Calculated properties

Calculations on AlGaBiInSb4 [Ama2] with PBEsol yield a heat of formation of 0.06 eV/atom. With PW91, we obtain for CrVH [Cm] a calculated band-gap energy of 0.00 eV. With PBE, we obtain for W2Ti2Si3Ge [Pmm2] (remark: doubtful: it includes the strain energy of another functional's geometry) a heat of formation of -0.24 eV/atom. Calculations on Sn4LiNaAs4 [P2/m] (biaxially strained by +1.6% in the (001) plane, cell otherwise fixed) with SCAN yield a density of states N(E) averaged over approximately EF ± 0.2 eV of 0.306 states/eV per atom. With SevenNet-l3i5 (machine-learned potential), we obtain for B20 NiSi [P213] a cell volume per atom of 11.5 Å³/atom. Experiment gives NiSi (Pnma) a volume of 12.10 Å³/atom (diffraction). Calculations on Ti3AlN [Pm-3m] (+1% uniaxial strain along [110]) with SevenNet-l3i5 (machine-learned potential) yield a lowest optical phonon frequency at Γ (imaginary shown as negative) of 165.7 cm-1. Calculations on Cr2HfN3 [I4/mmm] with PET-OMat-S (machine-learned potential) yield a c44 of 50.64 GPa, a VRH Poisson's ratio of 0.288, a vL (polycrystal) of 6.087 km/s, a vt (polycrystal) of 3.321 km/s and an elastic Debye temperature θD of 511.1 K. With PBEsol, we obtain for rocksalt HfN [Fm-3m] a ρ_calc of 14.12 g/cm³ and an a of 4.490 angstrom. As measured, HfN (Fm-3m) has a density of 13.8 g/cm³ (NaCl type, X-ray density) and a = 4.5 Å (NaCl type). With PBEsol, we obtain for InRbH4 [I-4m2] (remark: doubtful) a mean nearest-neighbour distance of 1.961 angstrom, an a of 7.063 angstrom and a ⟨dNN⟩ (In site, 4-fold coordination) of 1.768 angstrom. With PBE, we obtain for In3N2As [I-4m2] a ρ_calc of 6.228 g/cm³, a mean nearest-neighbour distance of 2.295 angstrom, an a of 3.831 angstrom, a c lattice constant of 16.25 angstrom and a ⟨dNN⟩ (N site, 4-fold coordination) of 2.237 angstrom. Calculations on VNbS2Se2 [P-6m2] (at 1.5 GPa) with WC yield a net magnetic moment μ of 0.14 μ_B/atom. With PBEsol, we obtain for Zr3Hf2N5 [R-3m] (+2.4% [1-100] uniaxial strain) a density of states N(E) averaged over approximately EF ± 0.2 eV of 0.343 states/eV per atom, an elastic strain energy of 7.039 meV per atom and a uniaxial stress σ (positive in tension) of 8.239 GPa.